## Tb₂BiO₂ in I4/mmm
r²SCAN results
volume per atom: 20.4 Å³ per atom

## TiV₅Pd₃ in Fmm2
r²SCAN results
volume per atom: 14.3 Å³ per atom

## PtPd₂Ni₄ in R3m
r²SCAN results
volume per atom: 12.9 Å³ per atom

## Ta₇VCr₂Mn₂ in I4mm
GGA-PBEsol results
volume per atom: 15.0 Å³ per atom

## Pb₃Sn₂Se₂Te₃ in C2/m
GGA-PBEsol results
volume per atom: 30.2 Å³ per atom

## RuIrNi2Al4 in R-3m
GGA-PBEsol results
volume per atom: 12.6 Å³ per atom

## La₄Se₃S₅ in P1
GGA-PBEsol results
volume per atom: 23.2 Å³ per atom

## Ta in Im-3m
HISS results
volume per atom: 18.1 Å³ per atom
lab value: volume 18.06 Å³/atom (diffraction)